Within r²SCAN, the (031) surface of CaPdCu (space group Imma) is found to have a surface formation energy of 1.13 J m⁻². Within r²SCAN, CuNb2CS2 (space group P3m1) is found to have a B0 of 164 GPa. Within r²SCAN, PrEuRuH6 (space group F-43m) is found to have a ΔHf of -0.62 eV per atom. Fe4Ni15Sn (space group P4/m) was studied in r²SCAN, where its shear modulus of elasticity equals 99 GPa and its modulus of elasticity in tension equals 256 GPa. Mn2VO5 (space group C2/c) was studied in HSE06, where its site magnetic moment (max.) equals 4.16 μB, its saturation magnetization equals 0.12 T and its E(lowest non-FM order) − E(FM) equals -35 meV per magnetic atom. Within r²SCAN, quaternary Heusler VFeCoSi is found to have a calculated band gap of 0.00 eV. In experiments on Fe0.625Ni0.375 (alloy), the saturation moment per atom is 1.914 μB (2 K, mean moment, mainly fcc). Fe5Ni3 (space group Cmmm) was studied in r²SCAN, where its net magnetization equals 2.06 μB per atom. A (40-1) slab of Ta2Al3 (space group C2/m) was studied in r²SCAN, where its vacuum work function equals 4.29 eV. The Sr_Sc defect in Sc2Ti2O7 (space group C2/m) was studied in the study of a defect (r2SCAN, against HSE06's band edges, with one trapped carrier's self-interaction removed), where its defect formation energy at mid-gap under the most favorable growth conditions equals 1.33 eV and its E_form (lowest-energy defect site, midgap EF, growth conditions favouring the defect) equals 1.33 eV. CaTh2As3 (space group Immm) was studied in r2SCAN+rVV10, where its net magnetization equals 0.00 μB per atom. When Bi2O2Se (I4/mmm) is measured, the ionisation energy is 5.1 eV (n-type, valence band level). The (001) surface of Bi2O2Se (space group I4/mmm) was studied in band alignment in G0W0 (on r2SCAN's bands) (remark: about 1.2 eV less on a face of like energy), where its quasiparticle ionisation energy (IE) from G_0W_0 equals 6.24 eV, its electron affinity χ at the G_0W_0 level equals 4.99 eV and its hole barrier height Φh from CdTe (G0W0, most stable facet) equals -0.05 eV. Measurements on Mn2Sn (P63/mmc) find a volume of 15.48 Å³/atom (diffraction). Within r²SCAN, Mn2Sn (space group C2/m) is found to have a volume per atom of 17.6 Å³/atom. Ag (space group Fm-3m) was studied in r²SCAN, where its ΔHf equals 0.00 eV per atom. Within r²SCAN, interstitial Na in La2MgNbO6 (space group P21/c) is found to have an interstitial sodium binding energy of -3.60 eV, an insertion voltage for a single Na atom of -3.60 V, a volume change on inserting one Na atom of 16.3 Å³ and a Na-induced change in net cell magnetic moment (one atom added) of -1 μB. Experiment gives B (phase not stated) a bulk modulus of 178 GPa (measurement temperature between 1 and 300 K). alpha-rhombohedral B was studied in r²SCAN, where its B0 equals 215 GPa. Experiment gives Al5C3N (P63mc) a highest zone-centre phonon of 855 cm⁻¹ (powder, Raman backscattering). Al5C3N (space group P6_3/mmc) was studied in r²SCAN (remark: without LO-TO splitting), where its highest Γ-point phonon frequency equals 860 cm-1. ZnBeO2 (space group I-42d) was studied in HSE06 with spin-orbit coupling where it matters, at 300 K, where its conduction-band DOS effective mass from HSE06 equals 0.39 m₀. Experimentally, La2PdO4 (I4/mmm) has a density of 7.177 g/cm³ (powder, X-ray). Nd2CuO4-type La2PdO4 was studied in r2SCAN+rVV10, where its ρ_calc equals 7.24 g/cm3, its E_compound − E_competing phases equals 42 meV/atom, its cohesion energy equals 6.34 eV per atom and its total DOS at the Fermi energy equals 0.38 per eV per atom. Within the study of doping limits (r2SCAN, against HSE06's band edges), normal spinel MgAl2O4 is found to have an n-type Fermi-level limit below EC of 1.14 eV, a p-type Fermi level limit above Ev of 2.44 eV and a min(n-type doping limit below CBM, p-type doping limit above VBM) of 1.14 eV. Ca12V7MoO32 (space group P1) was studied in r²SCAN, where its ρ_calc equals 3.62 g/cm3, its E_compound − E_competing phases equals 14 meV/atom and its cohesion energy equals 6.00 eV per atom. C15 SrAl2 was studied in r²SCAN, where its ΔHf equals -0.28 eV per atom. CaYO2(O2) (space group Cm) was studied in HSE06, where its calculated band gap equals 2.13 eV. A (031) slab of ordered Hf0.5Ti1.5N (space group Amm2) was studied in r²SCAN, where its surface formation energy equals 2.28 J m⁻². Ni32B (space group Pm-3m) (no spin) was studied in r²SCAN, where its ΔHf equals 0.11 eV per atom.